We ran HSE06 on Ba4Ga2O7 in P21/c, monoclinic and found that its calculated E_gap is 5.04 eV.
We ran r2SCAN on ZrNbFe4 in F-43m, cubic and found that its calculated E_gap is 0.00 eV.
We ran r2SCAN on Zr2WSi2 in P4/mbm, tetragonal and found that its calculated E_gap is 0.00 eV.
We ran HSE06 on Mg2NF in I41/amd, tetragonal and found that its calculated E_gap is 3.63 eV.
When beta-zinc molybdenum oxide is calculated with HSE06, the calculated E_gap is 3.55 eV. Experimentally, it has a band gap of 3.17 eV (powder, diffuse reflectance).
We ran HSE06 on B-type dysprosium sesquioxide (remark: 4f levels left out) and found that its calculated E_gap is 5.58 eV. Experiment gives Dy2O3 (Ia-3) a band gap of 4.9 eV.
We ran HSE06 on MgHgTeSe in R3m, rhombohedral and found that its calculated E_gap is 1.04 eV.
We ran HSE06 on Bi3SbS6 in P21/m, monoclinic and found that its calculated E_gap is 1.53 eV.
We ran HSE06 on SrCu2GeS4 in P3221, trigonal and found that its calculated E_gap is 2.39 eV. As measured, SrCu2GeS4 (trigonal) has a band gap of 2.8 eV.
We ran DD-RSH-CAM with spin-orbit coupling on Mg2CdSe3 in Cmc21, orthorhombic and found that its calculated E_gap is 3.63 eV.
We ran r2SCAN on Mo4GaAlC2 in P-6m2, hexagonal and found that its calculated E_gap is 0.00 eV.
When LaPd2O4 in I41/a, tetragonal is calculated with r2SCAN, the calculated E_gap is 0.00 eV.
We ran r2SCAN on Ca2MgBi2 in Cmc21, orthorhombic and found that its calculated E_gap is 0.80 eV.
When PbTi2O6 in C2/m is calculated with G0W0 with spin-orbit coupling, the calculated E_gap is 2.26 eV.
When Mg4ZnSe5 in R3m, rhombohedral is calculated with HSE06, the calculated E_gap is 3.05 eV.
When BaCa2(AsO4)2 in R-3, rhombohedral is calculated with HSE06, the calculated E_gap is 6.02 eV.